1. TaNiAl2 (space group I4/mmm), at a pressure of 3 GPa: optB88-vdW density of states within about 0.2 eV of the Fermi energy 0.842 states/eV per atom, average electron speed at the Fermi level 2.628 10⁵ m/s
2. Nb3CN2 (space group Pmmn), -1% biaxial strain in the (001) plane: PBE a-axis lattice constant 3.108 Å, lattice constant b 4.384 Å, unit-cell edge length c 9.558 Å, D_calc 8.129 g cm⁻³, average nearest-neighbor distance ⟨dNN⟩ 2.190 Å, shortest C–neighbor distance in the first coordination shell 2.179 Å
3. InTaSe4 (space group P-6m2), at a pressure of 1 GPa: PBE+D3(BJ) density of states within about 0.2 eV of the Fermi energy 0.802 states/eV per atom
4. CsBiNb2O7 (space group P4/mmm): r²SCAN effective mass of electrons 0.57 m0
5. VTiNbO6 (space group Cm): PBE shortest O–neighbor distance in the first coordination shell 1.866 Å, distance from O to its farthest first-shell neighbor 2.186 Å
6. BAlAsBi (space group P3m1): PBE heat of formation 0.19 eV atom⁻¹
7. MgMnO3 (space group Pm-3m): r²SCAN net spin moment 0.60 μ_B/atom
8. CaZrPd4P4 (space group C2/m), +1% biaxial strain in the (100) plane: PBE volume per atom 16.4 Å^3/atom
9. NbSe2, atomically thin sheet: LDA min. optical phonon freq. at Γ (imag. as negative) 131.8 cm⁻¹
10. Ti3Zn (space group Pm-3m), with the lattice vectors of Ti3Au: PBEsol Poisson's ratio (Voigt–Reuss–Hill average) 0.281, longitudinal wave velocity of the polycrystalline aggregate 5.640 km s⁻¹, S-wave velocity of the polycrystalline material 3.115 km s⁻¹, elastic Debye temperature θD 408.1 K
11. NbCrGe (space group P3m1): PBEsol density of states within about 0.2 eV of the Fermi energy 0.760 states/eV per atom, average electron speed at the Fermi level 3.136 10⁵ m/s, Drude ħω_p (rms average over x, y and z) 3.933 eV, bare in-plane plasma frequency ωp,ab 4.066 eV, c-axis unscreened plasma energy 3.653 eV, product of resistivity and electron mean free path, averaged over directions 12.88 10⁻¹⁶ Ω m²
12. hcp Al (space group P63/mmc): PBE bulk modulus B 75 GPa [experimental value: Al (Fm-3m): bulk modulus = 70 GPa (typical value)]
13. Pb2AlNbO6 (space group P4/mmm): PBE a-axis lattice constant 3.984 Å, unit-cell edge length c 7.891 Å, D_calc 8.355 g cm⁻³, average nearest-neighbor distance ⟨dNN⟩ 2.107 Å, shortest Al–neighbor distance in the first coordination shell 1.950 Å, distance from Al to its farthest first-shell neighbor 1.992 Å
14. Nb4CP3 (space group Pmmm): SevenNet-0 (machine-learned potential) volume per atom 15.1 Å^3/atom
15. CsI (space group Fm-3m), +3% biaxial strain in the (111) plane, other dimensions held: PBE+D3(BJ) calculated smallest direct gap 3.889 eV [experimental value: unstrained CsI (Pm-3m): band gap = 6.4 eV (host lattice of activated phosphor)]
16. TlInNP (space group R3m): PBE Fermi-level density of states 0.193 states/eV per atom
17. NbWS3Te (space group P3m1), +1.5% (0001) biaxial strain: PBE+D3(BJ) volume per atom 19.5 Å^3/atom
18. rock-salt SnSb (space group Fm-3m), uniaxial [001] strain of -1%: MACE-MPA-0 (machine-learned potential) volume per atom 29.1 Å^3/atom [experimental value: unstrained SnSb (Fm-3m): volume = 28.79 Å³/atom (diffraction)]
19. Sn4SSeTe2 (space group P2/m), -1.5% (001) biaxial strain: rev-vdW-DF2 calculated bandgap energy 0.00 eV
20. BaZrTe6 (space group Amm2): rev-vdW-DF2 (remark: doubtful) density of states within about 0.2 eV of the Fermi energy 0.350 states/eV per atom
21. β-Sn (space group I41/amd): vdW-DF density of states within about 0.2 eV of the Fermi energy 0.570 states/eV per atom, average electron speed at the Fermi level 11.39 10⁵ m/s
22. MgLi3 (space group P63/mmc): PET-OMat-S (machine-learned potential) (remark: without LO-TO splitting) highest phonon wavenumber at q = 0 (without LO–TO splitting) 323 cm⁻¹
23. MnTe (space group P63/mmc), +1.5% (11-20) biaxial strain: PBEsol (remark: doubtful) density of states within about 0.2 eV of the Fermi energy 0.348 states/eV per atom
24. CaMg7Ge4 (space group P-43m), with the lattice vectors of CaMg7Si4: PBE average nearest-neighbor distance ⟨dNN⟩ 2.780 Å, average of the 8 shortest interatomic distances from the Ge site 2.801 Å